First-principles data

According to GW (G₀W₀@r2SCAN), Be2S5SeZn4 (P3m1, #156) has a theoretical band gap of 3.41 eV.
At the TASK level, CaSi2 (P4332) shows a theoretical band gap of 0.00 eV. In the lab, CaSi2 (3-layer polytype, R-3m) shows a band gap of 0 eV (metallic, no gap).
According to HSE06 hybrid DFT, Au2CdZr3 (P4/mmm, #123) (at the lattice parameters of Zr3Au2In) has a theoretical band gap of 0.00 eV.
According to DFT (PBEsol), ZnZr3 (Cmcm) has a theoretical band gap of 0.00 eV.